We ran PBE0@PBE on Nb₂Pb₄O₉ (space group P3̄m1) (pressure: 2 GPa) and found that its calculated band gap is 4.00 eV.
When double perovskite RuLa₂LiO₆ ((010) in-plane biaxial strain of -1.5%) is calculated with PBE+rVV10L, the calculated band gap is 0.33 eV.
We ran r2SCANh on ScGe₂SbS₅ (space group P3m1) and found that its calculated band gap is 1.21 eV.
We ran HSE06@PBE on Li₂GeTeO₆ (space group R3) ((112̄0) in-plane biaxial strain of -0.5%) and found that its calculated band gap is 3.20 eV. Experimentally, unstrained Li2GeTeO6 (R3) has a band gap of 4.65 eV (powder, diffuse reflectance).
We ran GW (G0W0 from PBEsol) on ZrSSe (space group P3m1) and found that its calculated band gap is 1.09 eV. In experiments on ZrSSe (P-3m1), the band gap is 1.46 eV (single crystal, n-type, approximate).
When RbLiTaNbO6 (space group R3) (on the lattice of KLiTaNbO6) is calculated with GGA-PBEsol, the calculated band gap is 2.62 eV.
When Nb₅HfN₆ (space group C2/m) (-3.6% [100] uniaxial strain, lateral dimensions fixed) is calculated with r²SCAN, the calculated band gap is 0.00 eV.
We ran GW (G0W0 from PBE) on ordered Si₀.₅Ge₀.₅ (space group P3m1) (under uniaxial strain of +2% in the [0001] direction) and found that its calculated band gap is 0.78 eV. In experiments on Si0.5Ge0.5 (alloy, amorphous), the optical gap is 1.45 eV (film, hydrogenated a-Si,Ge:H, about 50 at.% Ge, glow discharge, Tauc plot).
When GaB₃N₃P (space group P6̄m2) is calculated with rev-vdW-DF2, the calculated band gap is 0.00 eV.
When ScBN₂ (space group P3m1) is calculated with PBE0, the calculated band gap is 3.97 eV.
We ran PBE0@PBE on cubic perovskite LN and found that its calculated band gap is 4.24 eV. Experiment gives LiNbO3 (R3c) a band gap of 4.0 eV (approximate).
We ran WC on SnCoCuAg (space group F4̄3m) and found that its calculated band gap is 0.00 eV.